Computed values

zinc-blende BeS (space group F-43m), -1.5% biaxial strain in the (111) plane | r²SCAN | calculated E_g^dir: 5.937 eV
Al2S5SeZn3 (space group R3) | r2SCAN+rVV10 (remark: doubtful: it includes the strain energy of another functional's geometry) | E_f: -1.1 eV atom⁻¹
SeSn3Te2 (space group P-3m1) | AM05 | V/N: 30 Å^3/atom
C6Ge5Si3 (space group Cm) | PBEsol | mean density of states in a window of roughly ±0.4 eV centred on E_F: 0.107 states/eV per atom
CrTi2HfC2N2 (space group Cm), Cm order with 58% unlike pairs | PET-OMat-S (machine-learned potential) | relative energy taking the Cm atomic ordering with 29% unlike-species pairs as zero: 5.067 meV per atom
HfMgTe2 (space group P63/mmc) | r²SCAN | bulk modulus B: 71 GPa
krypton (space group Im-3m) | r2SCAN+D3(BJ) | V/N: 47 Å^3/atom
NbNiRuSi3 (space group R3m) | PET-OMat-S (machine-learned potential) (remark: without LO-TO splitting) | highest-frequency Γ mode without LO–TO splitting: 322 1/cm
chalcopyrite silver aluminum selenide | PBEsol | V/N: 24 Å^3/atom [measured: volume = 23.83 Å³/atom (diffraction)]
CCoPdY2 (space group P4/mmm), +1% (001) biaxial strain | BEEF-vdW | mean density of states in a window of roughly ±0.2 eV centred on E_F: 0.502 states/eV per atom | energy difference ΔE with respect to the unstrained lattice: 2.648 meV per atom | mean biaxial stress (tension positive): 2.389 GPa
AsGa2Sb (space group Amm2) | TM (remark: doubtful: it includes the strain energy of another functional's geometry) | ΔE relative to the I-42d configuration: 14.12 meV per atom
Hg2SiGe2 (space group Cm) | r²SCAN | mean Hg-site bond distance (CN = 4): 2.804 Å
MnFe5CoGe (space group Cm) | SevenNet-0 (machine-learned potential) | ΔE relative to the Pm configuration: -3.479 meV per atom
rhombohedral sulfur, under 1 GPa | DD-r2SCANH | calculated VBM–CBM gap: 3.6 eV [measured: S (orthorhombic, Fddd) at ambient pressure: band gap = 2.6 eV]
Co2In3Mn (space group P4/mmm) | PET-OMat-S (machine-learned potential) | V/N: 16 Å^3/atom
BeMgSe5Zn3 (space group Imm2) | r²SCAN | direction-averaged hole mass m_h (harmonic mean): 0.387 m₀